Computed values

r2SCAN+rVV10 run on (110)-oriented TiBi₂O₅ surface [Cmc2₁] finished: specific surface energy = 1.0 J/m²
r2SCAN+rVV10 run on (001)-oriented GaAg₂TlTe₄ surface [I-4] finished: specific surface energy = 0.4 J/m²
DFT (r2SCAN) run on AlCo₈ [I4/mmm] finished: elongation of the equilibrium crystal shape = 1.03, degree of flatness of the equilibrium particle shape = 1, proportion of the equilibrium particle surface occupied by the dominant facet type = 43 %, weighted surface energy of the Wulff shape = 2.332 J/m², E_f of a 5 nm nanoparticle = 0.134 eV/atom, Wulff shape sphericity Ψ = 0.95
DFT (r2SCAN) run on TaSc₅C₄ [C2] finished: volume per atom = 15 Å³/atom
DFT (r2SCAN) run on CeSrO₃ [Pnma], spin-unpolarized finished: volume per atom = 16 Å³/atom
DFT (r2SCAN) run on Mg8CrIr7F48 [R-3] finished: crystallographic density Dx = 5.24 g/cm3, energy above the convex hull of competing phases = 1 meV per atom, cohesion energy = 4.28 eV/atom
DFT (r2SCAN) run on Ni₁₅Mn₄Zr [P4/mmm] finished: volume per atom = 12 Å³/atom
DFT (r2SCAN) run on HgIn2S4 [Fd-3m] finished: volume per atom = 23 Å³/atom [observed: volume 22.57 Å³/atom (diffraction)]
hybrid DFT (HSE06) run on Ru₅MnCa₂₄O₃₆ [P-3] finished: calculated electronic band gap = 1.9 eV
hybrid DFT (HSE06) run on Sm2As4O9 [P-1] (remark: 4f levels left out) finished: calculated Eg^dir = 4.55 eV
DFT (r2SCAN) run on Zn₅TeSe₄ [I-4] finished: crystallographic density Dx = 5.37 g/cm3, energy above the convex hull of competing phases = 11 meV per atom, cohesion energy = 2.75 eV/atom
DFT (r2SCAN) run on BaZn2O3 [Cmc21] finished: calculated electronic band gap = 2.4 eV
r2SCAN+U run on TiCu₇Sr₁₆O₂₈ [P1] finished: volume per atom = 14 Å³/atom
DFT (r2SCAN) run on (103)-oriented AlGa₁₅Mg₈Si₈As₃₂ surface [I-4] finished: specific surface energy = 0.8 J/m²
hybrid DFT (HSE06) run on AgCuCdSiTe4 [I-4] finished: calculated Eg^dir = 1.48 eV, bandgap calculated with spin–orbit coupling (SOC) = 1.27 eV
DFT (r2SCAN) run on Ga₈Ir₃Tb₃ [Immm] finished: crystallographic density Dx = 10.65 g/cm3, energy above the convex hull of competing phases = 59 meV per atom, total density of states (TDOS) at EF = 0.44 per eV per atom
DFT (r2SCAN) run on MgP₂ [P4₃2₁2] finished: calculated electronic band gap = 1.7 eV
DFT (r2SCAN) run on (102)-oriented WScB₄ surface [Immm] finished: WF = 4.1 eV
r2SCAN+rVV10 run on La2Ga4O9 [Pbam] finished: shear modulus G = 54 GPa, modulus of elasticity = 142 GPa
HSE06+D3 run on ZnSrOTe [P6₃mc] finished: calculated electronic band gap = 3.1 eV
DFT (r2SCAN) run on TaIr3Al2 [P4/mmm], (103) surface finished: specific surface energy = 2.4 J/m²
DFT (r2SCAN) run on Ni₄VGe [C2/m] finished: formation energy per atom = -0.2 eV/atom
r2SCAN+rVV10 run on MoCdTeO₆ [P-42₁m] finished: crystallographic density Dx = 5.76 g/cm3, energy above the convex hull of competing phases = 9 meV per atom, cohesion energy = 4.67 eV/atom [observed: density 5.59 g/cm³ (tetragonal, directly measured density)]
r2SCAN+rVV10 run on Ba2TaN3 [C2/c] finished: formation energy per atom = -1.4 eV/atom